MgMoN₂ (P6₃/mmc); DFT (r2SCAN); volume 9.6 Å^3/atom; vs experimental value: volume 9.68 Å³/atom (298 K, diffraction)
HfTaB₄ (P6/mmm); DFT (r2SCAN); volume 9.5 Å^3/atom
TlRu₂O₄(AsO₄) (C2); DFT (r2SCAN); volume 13.9 Å^3/atom
Ta₃B₂C₂ (Immm); DFT (PBE); volume 10.3 Å^3/atom
AuPS4 (C2/m); DFT (r2SCAN); volume 31.3 Å^3/atom; vs experimental value: AuPS4 (P-1): volume 26.50 Å³/atom (diffraction)
Fe₃NiAs₄ (P2₁/m); DFT (r2SCAN); volume 13.8 Å^3/atom
CrRu₂Ir₅ (Cmmm); DFT (PBE); volume 14.0 Å^3/atom
FeCoPt (Imm2); DFT (PBE); volume 13.0 Å^3/atom
HgZn₃ (R3̄m); DFT (r2SCAN); volume 17.1 Å^3/atom
As₂O₂Cl₆ (P2₁/c); r2SCAN+D4; volume 23.6 Å^3/atom
α-CuAlBr4 (P-42c); DFT (PBE); volume 31.6 Å^3/atom; vs experimental value: volume 29.04 Å³/atom (293 K, diffraction)
Ti3Ni4Al (P4/mmm); DFT (PBE); volume 13.3 Å^3/atom
Os₄Ir (R3m); DFT (r2SCAN); volume 14.1 Å^3/atom
K2FeO3 (C2/c); r2SCAN+U; volume 15.3 Å^3/atom
La₂V₂As₂O₃ (I4/mmm); DFT (r2SCAN); volume 17.2 Å^3/atom
YbNiB4 (Pbam); DFT (r2SCAN); volume 9.3 Å^3/atom; vs experimental value: volume 9.40 Å³/atom (295 K, diffraction)
K2Pd3S4 (Fmmm); r2SCAN+rVV10; volume 22.8 Å^3/atom
BiSbIBr (C2/m); r2SCAN+rVV10; volume 35.8 Å^3/atom
ScFeCo (P4₁22); DFT (PBE); volume 14.1 Å^3/atom
PdSc₂O₂S₂ (C2/m); DFT (r2SCAN); volume 14.8 Å^3/atom
CuAl2O4 (Fd-3m); DFT (r2SCAN); volume 9.4 Å^3/atom; vs experimental value: volume 9.40 Å³/atom (diffraction)
lutetium tellurate (Lu₂TeO₆) (P321); r2SCAN+rVV10; volume 12.9 Å^3/atom
ScMn2B2 (I4/mmm); DFT (r2SCAN); volume 11.0 Å^3/atom
NaCaGaH₆ (F4̄3m); DFT (r2SCAN); volume 10.0 Å^3/atom
KRuO₂F (I4₁/a); r2SCANh; volume 14.2 Å^3/atom
hafnium(IV) nitride (Hf₃N₄) (P2/m); DFT (PBE); volume 16.0 Å^3/atom; vs experimental value: Hf3N4 (I-43d): volume 10.75 Å³/atom (diffraction)
Pb₂ZnTeO₆ (R3̄); hybrid DFT (HSE06); volume 12.9 Å^3/atom
Ag₃NdTe₃ (R3̄), NM calculation; DFT (PBE); volume 28.9 Å^3/atom
KV₂O₄ (P2₁/m); DFT (PBE); volume 13.6 Å^3/atom
CsAuHg (Cmcm); r2SCAN+rVV10; volume 35.3 Å^3/atom
KAg2BS3 (P-1); r2SCAN+rVV10; volume 20.6 Å^3/atom
Ra₂TiO₄ (C2/m); DFT (r2SCAN); volume 19.0 Å^3/atom